First-principles data

Compound & Symmetry & Case & Theory & Remark & Result & experiment \\
\hline
cubic Pt4Zn3Ge5 & P-43m & - & PBEsol & - & phonon-limited electrical resistivity at 300 K in the lowest-resistivity direction 28.87 μΩ cm; maximum-to-minimum directional resistivity ratio 1.00; Ziman resistivity ρe-ph at T = 77 K 6.04 μΩ cm; phonon-limited (1/ρ)(dρ/dT) at T = 300 K 0.345 % per K; electron momentum relaxation time at 300 K (Drude model) 5.8 fs; Drude plasma frequency ωp from PBEsol 5.43 eV & - \\
CrSeS & C2/m & - & r2SCAN+rVV10 & - & total magnetic moment per atom 0.0 μ_B/atom & - \\
cubic Ta6CuGe & Pm-3 & - & r2SCAN & - & total magnetic moment per atom 0.0 μ_B/atom & - \\
Li5Cd & P-62m & - & r2SCAN & - & total magnetic moment per atom 0.0 μ_B/atom & - \\
cubic TiTaCu3As4 & P-43m & - & r2SCAN & - & E_form -0.2 eV/atom & - \\
dolomite-type MgCd(CO3)2 & R-3 & - & r2SCAN & - & bulk modulus 112 GPa & - \\
PrPd2Hg4In3 & I4/mmm & - & a learned potential, at 300 K with vibrations, on a structure that the potential relaxed and DFT didn't & - & V(300 K) from an ML potential including phonons 22.61 Å3/atom & - \\
alpha-ThSi2 & - & - & r2SCAN & - & density 7.77 g/cm³; ΔE vs. competing phases 14 meV/atom; cohesive energy (E_coh) 5.71 eV/atom; D(EF) 0.68 per eV per atom & density 7.96 g/cm³ (α) \\
triclinic Hg3Ge3Si5O17 & P1 & - & HSE06 & - & computed smallest valence-to-conduction band separation at the same k-point 2.77 eV & - \\
tetragonal RbInSe2 & I4/mcm & carriers: electrons & PBEsol, with the gap widened to HSE06's & - & ion-clamped dielectric constant (Eg increased to the HSE06 value) 5.0; ε_static (Eg widened to the HSE06 value) 8.6 & - \\
monoclinic PbICl3 & C2/m & - & r2SCAN & - & r2SCAN electronic dielectric constant 4.35 & - \\
LaRuGeH & P4/nmm & - & r2SCAN & - & density 7.51 g/cm³; ΔE vs. competing phases -20 meV/atom; cohesive energy (E_coh) 4.87 eV/atom; D(EF) 0.28 per eV per atom & - \\
Ga2AsSeCl & Pmn21 & - & r2SCAN & - & vertical energy spacing from the valence band edge to the next band below 0.55 eV; minimum energy separation to the next conduction band for states near the CBM 0.58 eV; minimum splitting between the top two valence bands near the VBM 0.30 eV; average in-plane electron effective mass (r2SCAN) 0.19 mₑ & - \\
rhombohedral K2Pd(OH)6 & R-3 & - & an optimally tuned hybrid (PBE-based) & - & tuned amount of Fock exchange in the short range 28.0 %; spread of the Wannier function used for tuning 1.46 Å² & - \\
trigonal AlSnSbO6 & P312 & - & HSE06 & - & E_form -1.9 eV/atom & - \\
BiTaO4 & P-1 & - & r2SCAN & - & volume per atom 14 Å3/atom & BiTaO4 (Pnna): volume 13.72 Å³/atom (diffraction) \\
orthorhombic LaGaH & Cmcm & - & r2SCAN & - & volume per atom 19 Å3/atom & - \\
Cs2BeTiO4 & F-43m & - & r2SCAN & - & total magnetic moment per atom 0.0 μ_B/atom & - \\
hexagonal La3CuAl3Ge2 & P-62m & - & phonons alone in PBEsol, at 300 K & - & 300 K mean free path of conduction electrons 3.1 nm & - \\
tetragonal AgLuTe2 & P-4n2 & - & r2SCAN & - & ΔE vs. competing phases 41 meV/atom & - \\
Na6CdTe4 & P63mc & - & r2SCAN+rVV10 & - & computed smallest valence-to-conduction band separation at the same k-point 2.05 eV & - \\
tetragonal MgHgSe2 & P-4m2 & - & r2SCAN with spin-orbit coupling & - & r²SCAN single-axis weight of the spin polarisation at the bottom of the conduction band 50 %; overall uniaxial spin fraction at the conduction band minimum in r²SCAN 50 %; ΔE_valley (VBM, r2SCAN) 0.000 meV & - \\
monoclinic Ge2ICl3 & Cm & - & r2SCAN & - & r2SCAN electronic dielectric constant 4.50 & - \\
triclinic Li3FeMoO5 & P1 & - & r2SCAN & the magnetic order is undecided & largest atomic magnetic moment 3.84 Bohr magnetons; magnetisation μ0M 0.22 T; ferromagnetic stabilization energy relative to the lowest competing magnetic order -44 meV per magnetic atom & - \\
rhombohedral Li3SnSb3Te7 & R3 & - & r2SCAN & - & hole effective mass in the heaviest direction 0.34 mₑ; hole density-of-states effective mass 0.46 mₑ; vertical energy spacing from the valence band edge to the next band below 0.91 eV; minimum splitting between the top two valence bands near the VBM 0.61 eV; electron Fermi surface complexity factor 24.2 & - \\
trigonal K2Lu3Zn6Ge4 & P-3m1 & - & r2SCAN & - & computed E_gap 0.0 eV & - \\
monoclinic CaMg3Ni2H8 & C2/c & - & r2SCAN+rVV10, without spin-orbit coupling, averaged at 300 K & - & ⟨mh*⟩ 1.45 mₑ & - \\
tetragonal YCuAs2 & P4/nmm & - & r2SCAN+rVV10 & - & E_form -1.0 eV/atom & - \\
rhombohedral CsBiS2 & R-3m & - & r2SCAN+rVV10 & - & total magnetic moment per atom 0.0 μ_B/atom & - \\
orthorhombic ScPtBe & Cmcm & - & r2SCAN & - & density 8.94 g/cm³; cohesive energy (E_coh) 5.43 eV/atom; D(EF) 0.518 per eV per atom & - \\
monoclinic RbSbCl6 & C2/c & - & r2SCAN+rVV10 & - & total magnetic moment per atom 0.0 μ_B/atom & - \\
tetragonal Na2BaP2 & I4/mmm & - & r2SCAN & - & smallest principal value of the conduction-band effective mass tensor 0.40 mₑ; electron effective mass in the heaviest direction 0.64 mₑ; conduction-band density of states effective mass 0.44 mₑ; energy separation to the next conduction band at the CBM 0.35 eV; minimum energy separation to the next conduction band for states near the CBM 0.27 eV; absolute CBM offset between spin channels 0.00 eV & - \\